Computed values

PET-OMAD-S (machine-learned potential) gives the neutral vacancy (VTi) in alpha-titanium (36-atom simulation cell, with respect to the elemental phases) a formation energy E_f of 2.0 eV. Measurements on Ti (P63/mmc) find a vacancy formation energy of 1.27 eV.
DFT (PBE) predicts that tetragonal WGe2 (tungsten digermanide) (space group I4/mmm, #139) has an electronic DOS in a window of about ±0.2 eV centered on the Fermi energy of 0.310 states/eV per atom and a mean Fermi velocity ⟨vF⟩ of 4.639 10⁵ m/s.
DFT (PBEsol) gives tetragonal Al2PAs (space group P-4m2, #115) a unit-cell parameter a of 3.946 Å and a unit-cell edge length c of 5.577 Å.
HSE06@PBE gives the (11-20) facet of hexagonal CaFCl (space group P6_3/mmc, #194) (5.9-Å-thick slab) a calculated direct gap Eg,dir of 6.404 eV.
DFT (PBEsol) predicts that the (11-20) surface of CdZn4S5 (space group R3m) (7.7 Å film) has a γ_surf of 0.5 J/m².
hybrid DFT (HSE06) predicts that the (100) surface of In3GaTe2Se2 (space group C2) (12.2 Å film) (remark: doubtful: the cells may differ in a second way, such as a distortion that only some of them made, so their differences needn't come from the stated change) has a calculated direct gap Eg,dir of 1.199 eV.
HSE06@PBE predicts that a neutral hafnium vacancy (VHf) in a sheet of HfZrPtS6 (supercell size: 36 atoms) has an electron affinity of 6.5 eV.
PBE0@PBE gives a sheet of WMoSe4 (space group Pmmn) (3 layers) an IP of 5.5 eV.
r²SCAN+D3(BJ) gives a 2D form of monoclinic Sn3SSe5 (space group Cm, #8) (1 layer thick) (remark: doubtful) an electron affinity of 5.2 eV.
PET-OMat-S+D3(BJ) (machine-learned potential) predicts that monoclinic In6Se5S (space group Cm, #8) has a Voigt–Reuss–Hill shear modulus of 15.22 GPa, a Young's modulus E in the Hill approximation of 38.71 GPa and a Poisson's ratio (Hill) of 0.272.
DFT (r2SCAN) gives monoclinic Al2InGa3Sb6 (space group Cm, #8) an effective mass of electrons of 0.04 m_e.
PBE+D3 gives the (11-20) facet of trigonal AlB2P3 (space group P3m1, #156) (3.4-Å-thick slab) (remark: doubtful: it includes the strain energy of another functional's geometry) a γ_surf of 0.8 J/m².
r²SCAN+D3(BJ) predicts that hexagonal InGaS2 (space group P-6m2, #187) has a calculated widest gap in the density of states around EF of 1.454 eV and a calculated energy gap between occupied and unoccupied states of 1.454 eV.
DFT (PBEsol) predicts that a neutral silicon vacancy (VSi) (site 2 of 2) in trigonal MoSi2C3 (space group P3m1, #156) (24-atom simulation cell, with respect to the elemental phases) (remark: doubtful: it includes the strain energy of another functional's geometry) has a formation energy E_f of 5.2 eV.
DFT (PBEsol) predicts that monoclinic InGa2AlP3Sb (space group Pm, #6) has a volume of 23 Å3/atom.
DFT (PBEsol) gives a neutral silicon-on-germanium antisite (SiGe) in trigonal GeSi11 (space group P3m1, #156) (supercell size: 48 atoms) a calculated widest gap in the density of states around EF of 0.265 eV and a calculated energy gap between occupied and unoccupied states of 0.265 eV.
DFT (PBE) gives the (10-10) facet of rhombohedral RhCo (space group R-3m, #166) (3.8-Å-thick slab) an electronic DOS in a window of about ±0.2 eV centered on the Fermi energy of 1.601 states/eV per atom, a spin polarization ratio near the Fermi energy of -41.00 % and a max. atomic spin moment ms of 2.046 Bohr magnetons.
DFT (LDA) gives bismuth at a substitutional site (BiSi) in diamond cubic silicon (space group Fd-3m, #227) (1/32 substitution) (remark: doubtful: it includes the strain energy of another functional's geometry) a substitution energy of 1.4 eV.
GLLB-SC gives trigonal SnO2 (tin dioxide) (space group P3_221, #154) a calculated E_gap of 4.3 eV. Measurements on SnO2 (rutile, P42/mnm) find a band gap of 3.8 eV (powder, UV-vis-NIR diffuse reflectance).
PET-MAD-S 1.6 (machine-learned potential) predicts that tetragonal RbKBi4 (space group I-4m2, #119) (remark: doubtful) has a volume of 36 Å3/atom.
Stillinger-Weber (force field) gives tetragonal Hg4ZnTe5 (space group I-4m2, #119) a volume of 33 Å3/atom.
DFT (PBE) gives PtTe (space group R-3m) (remark: doubtful: it includes the strain energy of another functional's geometry) an enthalpy of formation of -0.3 eV per atom.
rev-vdW-DF2 gives a 2D form of orthorhombic germanium monosulfide (2L) an IP of 5.1 eV. In the lab, GeS (orthorhombic (GeS-type, Pnma)) shows an ionisation energy of 5.7 eV (photoemission).
hybrid DFT (HSE06) predicts that a 2D form of Ta2WS6 has a calculated E_gap of 0.0 eV.
DFT (PBEsol) predicts that Ti3AlO6 (space group R3) has a ρ_calc of 4.508 g/cm3, a mean distance to the closest neighbouring atom of 1.937 Å, a unit-cell parameter a of 4.990 Å, a unit-cell edge length c of 13.66 Å and a mean Ti–neighbor distance (6 nearest neighbors) of 2.034 Å.
SevenNet-l3i5 (machine-learned potential) predicts that trigonal CoNiAsSb (space group P3m1, #156) has a C44 of 35.21 GPa, a Poisson's ratio (Hill) of 0.382, a vL (polycrystal) of 4.561 km s⁻¹, a transverse sound velocity vt of the polycrystalline aggregate of 1.992 km s⁻¹ and a Debye temperature ΘD from the average sound velocity of 266.4 K.
DFT (LDA) predicts that GeSi2N4 (space group Pm) has a calculated widest gap in the density of states around EF of 3.795 eV and a calculated energy gap between occupied and unoccupied states of 3.795 eV.
PET-OMAD-S (machine-learned potential) gives monoclinic TaNbC2 (space group C2/m, #12) a bulk modulus K of 290 GPa.
DFT (r2SCAN) gives the (11-20) facet of trigonal SrZn2Sb2 (space group P-3m1, #164) (4.5-Å-thick slab) an IP of 4.4 eV.
RPBE gives triclinic InGaSc2Al4O12 (space group P-1, #2) (remark: doubtful: it includes the strain energy of another functional's geometry) an enthalpy of formation of -2.4 eV per atom.
SevenNet-0+D3(BJ) (machine-learned potential) gives tetragonal SrZrO3 (space group I4/mcm) a volume of 14 Å3/atom. In experiments on SrZrO3 (Pnma), the volume is 13.79 Å³/atom (diffraction).
DFT (PBEsol) gives the (10-10) facet of yuanjiangite (AuSn) (15.0-Å-thick slab) an electronic DOS in a window of about ±0.2 eV centered on the Fermi energy of 0.424 states/eV per atom.